Simulation summary

r2SCAN predicts that MnIn2Ti3O9 [C2/m] has a maximum site-projected spin moment of 4.450 μ_B. PBE+U predicts that MnPd3Rb2O6 [R-3m] has a maximum site-projected spin moment of 3.290 μ_B. PBE+D3(BJ) gives VMoS3Te [P3m1] (+1.2% biaxial strain in the (0001) plane) a maximum site-projected spin moment of 0.604 μ_B, an elastic strain energy of 3.406 meV/atom and an average in-plane stress (tensile positive) of 2.589 GPa. PBEsol gives RuLaBa2O6 [P-1] a maximum site-projected spin moment of 1.948 μ_B. Experimentally, it has an ordered moment of 1.96 μB (powder, for Ru, neutron diffraction). AM05 predicts that CuFe2LiO6 [R32] (remark: not the ground state) has a maximum site-projected spin moment of 1.936 μ_B. PBEsol gives Mn2ZnO4 [I41/amd] (-1.2% uniaxial strain along [001]) (remark: not the ground state) a maximum site-projected spin moment of 3.617 μ_B, an elastic strain energy of 0.600 meV/atom and a uniaxial stress (+ tensile, − compressive) of -1.332 GPa. PBE+U predicts that SnFe2PbO6 [R3] (-1.6% uniaxial strain along [0001]) has a maximum site-projected spin moment of 4.113 μ_B. PBEsol gives cubic MnRb2F6 a maximum site-projected spin moment of 2.699 μ_B. PBE gives Fe2OF3 [Cmcm] (+1% biaxial strain in the (001) plane) (remark: not the ground state) a maximum site-projected spin moment of 3.951 μ_B, an elastic strain energy of 0.793 meV/atom and an average in-plane stress (tensile positive) of 1.418 GPa. r2SCAN predicts that CrV2O3F3 [P21] has a maximum site-projected spin moment of 2.960 μ_B. HSE06 predicts that Cr2Se3 [R-3] (+2.25% uniaxial strain along [0001]) has a maximum site-projected spin moment of 3.070 μ_B. Experimentally, unstrained Cr2Se3 (R-3) has an ordered moment of 2.6 μB (for Cr, 6.5 K, quoted from the magnetic structure study of Adachi et al.). PBEsol gives Mn2TeSe [R-3m] a maximum site-projected spin moment of 3.880 μ_B. PBEsol predicts that MnCl2 [C2/m] (-2% biaxial strain in the (001) plane) has a maximum site-projected spin moment of 4.285 μ_B. r2SCAN gives K3Na3CoO4 [P63mc] a maximum site-projected spin moment of 2.550 μ_B. r2SCAN predicts that Mn2Rb2Cs4O5 [C2/m] has a maximum site-projected spin moment of 4.250 μ_B. PBE predicts that SnMnIn2Te4 [I-42m] (+0.8% biaxial strain in the (001) plane) has a maximum site-projected spin moment of 3.950 μ_B. PBE+U gives GdAuCu4Zn [Pnma] a maximum site-projected spin moment of 6.920 μ_B. r2SCAN predicts that Nd4PbSrO8 [Amm2] has a maximum site-projected spin moment of 2.903 μ_B. PBEsol gives CrNaSe2 [R-3m] (-1.5% uniaxial strain along [1-100]) a maximum site-projected spin moment of 2.785 μ_B, an elastic strain energy of 1.394 meV/atom and a uniaxial stress (+ tensile, − compressive) of -1.364 GPa. In experiments on unstrained CrNaSe2 (R-3m), the ordered moment is 2.36 μB (for Cr, powder neutron diffraction). r2SCAN predicts that FeHfSr2O6 [Fm-3m] (spins ferromagnetic) has a maximum site-projected spin moment of 1.737 μ_B. r2SCAN gives Al2MnBiO6 [R3] a maximum site-projected spin moment of 3.940 μ_B. HSEsol predicts that NiFeBa4O8 [Pc] (+2.25% biaxial strain in the (001) plane, other dimensions held) has a maximum site-projected spin moment of 2.984 μ_B. PBE gives GaFeLa2O6 [P4/mmm] (remark: doubtful) a maximum site-projected spin moment of 2.221 μ_B. r2SCAN predicts that FeNaO2 [R-3m] has a maximum site-projected spin moment of 3.852 μ_B. Experimentally, FeNaO2 (β, Pna21) has an ordered moment of 4.2 μB (for Fe, 290 K). HSE06 gives CsNdO2 [I41/amd] a maximum site-projected spin moment of 2.875 μ_B. PBE predicts that NiCs2O2 [I4/mmm] (on the lattice of Rb2NiO2) has a maximum site-projected spin moment of 1.101 μ_B. PBEsol gives Cr2TlKF6 [Fm-3m] a maximum site-projected spin moment of 3.686 μ_B. LDA gives Hf3VS8 [P-3m1] (+1% biaxial strain in the (0001) plane) a maximum site-projected spin moment of 1.166 μ_B. HSE03 predicts that CrAsO4 [I-4] (on the lattice of AlAsO4) has a maximum site-projected spin moment of 2.371 μ_B. PBE+U predicts that ZnNiTe3O8 [C2] has a maximum site-projected spin moment of 1.800 μ_B. vdW-DF-C09 gives Zn2Co3O8 [P63mc] (+1% biaxial strain in the (0001) plane) a maximum site-projected spin moment of 0.631 μ_B. PBE gives Y5Mn4Rh11B4 [P4/mmm] a maximum site-projected spin moment of 2.780 μ_B.